Computed values

In experiments on Ba6Cu11F34 (P-1), the volume is 13.69 Å³/atom (diffraction).
Q: What does r2SCAN give for Ba6Cu11F34 (No. 2)?
A: The volume is 14 A^3/atom.

Task: estimate the r2SCAN result for SrAg2Se2 (No. 166).
Answer: volume 24 A^3/atom

Q: What does r2SCAN give for Zr8Cu3Ag (No. 123)?
A: The volume is 20 A^3/atom.

Task: estimate the r²SCAN+U result for AgCuPd2F8 (No. 12).
Answer: volume 14 A^3/atom